With GGA-PBE, we obtain for Lu1 Mn5 Sn1 in Pnma, No. 62 a unit cell dimension a of 8.115 Å, a cell parameter along the b axis of 4.977 Å and a c of 10.45 Å.
Calculations on As1 Ga2 Sb1 in Pmm2, No. 25 (+2% biaxial strain in the (001) plane) with GGA-PBE yield a unit cell dimension a of 4.325 Å, a cell parameter along the b axis of 13.02 Å, a c of 5.854 Å, a ρ_calc of 5.078 g/cm³, a mean nearest-neighbor separation of 2.573 Å and a smallest first-neighbour distance of antimony of 2.661 Å.
In the lab, unstrained HfTiO4 (Pbcn) shows a density of 7.21 g/cm³. Calculations on HfTiO4 in Cm (+1% uniaxial strain along [010]) with GGA-PBE yield a unit cell dimension a of 12.84 Å, a cell parameter along the b axis of 3.934 Å, a c of 6.800 Å, a ρ_calc of 5.878 g/cm³, a mean nearest-neighbor separation of 1.917 Å and a smallest first-neighbour distance of oxygen of 1.739 Å.
When CsBr (CsCl type, Pm-3m) at ambient pressure is measured, a = 4.296 Å. When CsBr (cubic, Pm-3m) at ambient pressure is measured, the density is 4.44 g/cm³. Calculations on CsCl-type cesium bromide in Pm-3m, No. 221 (at 4 GPa) with r²SCAN yield a unit cell dimension a of 4.091 Å, a ρ_calc of 5.160 g/cm³, a mean nearest-neighbor separation of 3.543 Å, a smallest first-neighbour distance of cesium of 3.543 Å, a longest Cs–X distance (X = first-shell neighbor) of 3.543 Å and a relative change in volume ΔV/V0 of -15.38 %.
Calculations on Ge2 Sc2 Te5 in P-3m1, No. 164 (+3% biaxial strain in the (0001) plane) with rev-vdW-DF2 yield a unit cell dimension a of 4.294 Å, a c of 16.69 Å, a ρ_calc of 5.440 g/cm³, a mean nearest-neighbor separation of 2.946 Å, a smallest first-neighbour distance of tellurium of 2.866 Å and a longest Te–X distance (X = first-shell neighbor) of 3.099 Å.
As measured, WP2 (C2/m) has a = 8.49, b = 3.162, c = 7.456 Å (alpha, monoclinic OsGe2-type, single crystal, single-crystal X-ray diffraction, on the paper's own axes) and a density of 9.3 g/cm³ (α). With GGA-PBEsol, we obtain for WP2 in C2/m a unit cell dimension a of 8.467 Å, a cell parameter along the b axis of 3.151 Å, a c of 7.452 Å, a ρ_calc of 9.407 g/cm³, a mean nearest-neighbor separation of 2.381 Å and a lattice angle β of the conventional cell of 119.2 deg.
With PBE+D3(BJ), we obtain for Mo1 S3 Se1 Sn1 in P3m1, No. 156 (at 6 GPa) a unit cell dimension a of 3.338 Å, a c of 11.33 Å, a ρ_calc of 5.920 g/cm³, a mean nearest-neighbor separation of 2.496 Å and a Sn-site bond length averaged over the 6 nearest neighbours of 2.531 Å.
With r²SCAN, we obtain for Ti3Pd3GeSi2 in P-62m (-3.6% biaxial strain in the (0001) plane) a unit cell dimension a of 6.217 Å, a c of 3.919 Å, a ρ_calc of 7.489 g/cm³, a mean nearest-neighbor separation of 2.460 Å, a smallest first-neighbour distance of titanium of 2.641 Å and a longest Ti–X distance (X = first-shell neighbor) of 3.212 Å.
With GGA-PBE, we obtain for Ga3Al in I4/mmm a unit cell dimension a of 4.200 Å, a c of 8.295 Å, a ρ_calc of 5.360 g/cm³, a mean nearest-neighbor separation of 2.951 Å, a smallest first-neighbour distance of aluminum of 2.951 Å and a longest Al–X distance (X = first-shell neighbor) of 2.970 Å.
Calculations on Cd1 Hg2 Te3 in C2, No. 5 (+1.5% uniaxial strain along [100]) with GGA-PBE yield a unit cell dimension a of 8.022 Å, a cell parameter along the b axis of 4.886 Å, a c of 10.51 Å, a ρ_calc of 7.247 g/cm³, a mean nearest-neighbor separation of 2.742 Å and a smallest first-neighbour distance of tellurium of 2.718 Å.
In experiments on TiO2 (C2/m), a = 12.197, b = 3.754, c = 6.535 Å (on the paper's own axes). In experiments on unstrained TiO2 (TiO2(B), monoclinic, C2/m), the density is 3.73 g/cm³. Calculations on bronze-phase titanium dioxide (-1.6% biaxial strain in the (001) plane) with GGA-PBE yield a unit cell dimension a of 12.08 Å, a cell parameter along the b axis of 3.699 Å, a c of 6.717 Å, a ρ_calc of 3.689 g/cm³, a mean nearest-neighbor separation of 1.849 Å and a smallest first-neighbour distance of oxygen of 1.773 Å.
With GGA-PBEsol, we obtain for Nb1 Si4 Ti1 in Amm2, No. 38 (-1.5% uniaxial strain along [001]) a unit cell dimension a of 3.588 Å, a cell parameter along the b axis of 3.535 Å, a c of 13.38 Å, a ρ_calc of 4.955 g/cm³, a mean nearest-neighbor separation of 2.505 Å and a smallest first-neighbour distance of titanium of 2.567 Å.
As measured, unstrained ZnO (P63mc) has a density of 5.606 g/cm³ (bulk). As measured, unstrained ZnO (wurtzite, P63mc) has a = 3.25, c = 5.21 Å (300 K). Calculations on wurtzite ZnO in P63mc (+2% uniaxial strain along [11-20]) with GGA-PBE yield a unit cell dimension a of 3.282 Å, a c of 5.277 Å, a ρ_calc of 5.414 g/cm³, a mean nearest-neighbor separation of 2.007 Å, a smallest first-neighbour distance of zinc of 2.007 Å and a longest Zn–X distance (X = first-shell neighbor) of 2.015 Å.
In the lab, Gd3CuSnS7 (P63) shows a = 9.8 Å (hexagonal). Calculations on Gd3CuSnS7 in P63 with PBE+U yield a unit cell dimension a of 9.873 Å and a c of 6.288 Å.
With GGA-PBEsol, we obtain for VMoN2 in P-6m2 (-1% biaxial strain in the (0001) plane) a unit cell dimension a of 2.752 Å, a c of 10.97 Å, a ρ_calc of 8.072 g/cm³, a mean nearest-neighbor separation of 2.081 Å, a smallest first-neighbour distance of nitrogen of 2.040 Å and a longest N–X distance (X = first-shell neighbor) of 2.157 Å.
Calculations on a two-dimensional crystal of Hf1 Se4 Ta1 (-1% uniaxial strain in its plane, at right angles to a shortest lattice vector) with GGA-PBE yield a unit cell dimension a of 3.624 Å, a cell parameter along the b axis of 6.228 Å, a mean nearest-neighbor separation of 2.627 Å, a thickness between the outermost atoms of 3.269 Å, a smallest first-neighbour distance of tantalum of 2.613 Å and a longest Ta–X distance (X = first-shell neighbor) of 2.628 Å.